DFT results

Q: What does optB86b-vdW give for In_Si (site 2 of 3) in rhombohedral W₂Si₃C₅ (R3m) (on 1 of 12 sublattice sites) (remark: doubtful: it includes the strain energy of another functional's geometry)?
A: The substitution energy is 3.2 eV.

Q: What does GGA-PBEsol give for SnSi3C4 (R3m) (under -0.5% of biaxial strain in the (111) plane (on the ordered crystal's own axes))?
A: The calculated largest eigenvalue gap in the neighborhood of the Fermi level is 1.676 eV and the calculated occupied-unoccupied gap is 1.676 eV.

Q: What does GGA-PBE give for a (110) slab of cubic CoFeVSi (F4̄3m) (d_slab = 8.0 Å) (remark: doubtful)?
A: The density of states within about 0.2 eV of the Fermi energy is 0.775 states/eV per atom, the spin polarization P close to the Fermi level is 41.20 % and the maximum atom-resolved spin moment is 0.839 μ_B.

Q: What does r²SCAN give for B substituting for C in Si2GeC (P63mc) (1 in 8)?
A: The substitution energy is -1.3 eV.

Task: estimate the r²SCAN result for a (112̄0) slab of rhombohedral KSbO₃ (R3̄) (d_slab = 5.5 Å) (remark: doubtful: it includes the strain energy of another functional's geometry).
Answer: surface energy 0.7 J/m2

Task: estimate the r²SCAN result for trigonal NiCrSe₂ (P3̄m1).
Answer: density of states within about 0.4 eV of the Fermi energy 0.332 states/eV per atom, spin polarization P close to the Fermi level 87.28 % and maximum atom-resolved spin moment 3.001 μ_B

Q: What does GGA-PBEsol give for neutral v_In (site 2 of 5) in orthorhombic In₇Au₄Sb (Amm2) (24-atom supercell, elemental reference states)?
A: The formation energy E_f is 0.9 eV.

Task: estimate the GGA-PBEsol result for the (110) surface of half-Heusler ScPdSb (F-43m) (4.4 Å film).
Answer: calculated minimum direct band gap 0.485 eV

Task: estimate the GGA-PBE result for neutral Ga_Al in orthorhombic AlGaScN₃ (Imm2) (30-atom supercell, elemental reference states).
Answer: formation energy E_f 2.3 eV

Q: What does r²SCAN give for neutral Si_P in pyrite-type SiP₂ (24-atom host supercell, P-rich regime) (remark: doubtful: it includes the strain energy of another functional's geometry)?
A: The formation energy E_f is 1.6 eV.

Q: What does PET-MAD-S 1.6 (machine-learned potential) give for a (112̄0) slab of rhombohedral Sn₂CGe (R3m) (d_slab = 3.9 Å)?
A: The surface energy is 0.6 J/m2.

Q: What does MACE-MPA-0 (machine-learned potential) give for Hf3ZrTeS4Se3 (Cm) (remark: doubtful: it includes the strain energy of another functional's geometry)?
A: The formation enthalpy is -1.4 eV atom⁻¹.

Experiment gives Co (P63/mmc) a volume of 11.08 Å³/atom (diffraction).
Q: What does EAM (force field) give for hcp Co (P6₃/mmc)?
A: The atomic volume is 11 Å³ per atom.

Task: estimate the GGA-PBE result for Nb (Im-3m).
Answer: density of states within about 0.2 eV of the Fermi energy 1.439 states/eV per atom and mean Fermi velocity ⟨v_F⟩ 5.869 10⁵ m/s

In the lab, S (Fddd) shows a volume of 25.52 Å³/atom (diffraction).
Q: What does PBE+D3(BJ) give for trigonal S (P3₁21)?
A: The atomic volume is 24 Å³ per atom.

Q: What does PBE+D3(BJ) give for orthorhombic Sn₂CuAu (Imm2)?
A: The density of states within about 0.2 eV of the Fermi energy is 0.308 states/eV per atom.

Task: estimate the MS2 result for a (110) slab of α-SnS (d_slab = 7.6 Å).
Answer: surface energy 0.4 J/m2

Task: estimate the r²SCAN result for a (100) slab of tetragonal TiZrSr₂O₆ (I4/m) (d_slab = 11.2 Å).
Answer: surface energy 1.2 J/m2

Q: What does PET-OMAD-S (machine-learned potential) give for the (110) surface of galena (PbS) (Fm-3m) (14.6 Å film)?
A: The surface energy is 0.5 J/m2.

Q: What does r²SCAN+D3(BJ) give for a 2D slab of monoclinic Hf₂SSe₃ (Pm) (3 monolayers) (remark: doubtful)?
A: The EA is 5.1 eV.

Q: What does LAK give for a (101̄0) surface slab of MgTe (approximately 12 Å thick, with Se on the outermost Te sites)?
A: The ionization energy is 6.1 eV.

Task: estimate the GGA-PBEsol result for Co_Pd in cubic Cd₃Pd (Pm3̄m) (on 1 of 8 sublattice sites).
Answer: substitution energy 1.9 eV

Task: estimate the GGA-PBE result for P_S in a sheet of MoSSe (with 25% phosphorus).
Answer: E_vac − E_F 5.6 eV

Q: What does GGA-PBE give for a (010) slab of orthorhombic Ga₂AsSb (Pmc2₁) (d_slab = 14.6 Å)?
A: The EA is 4.3 eV.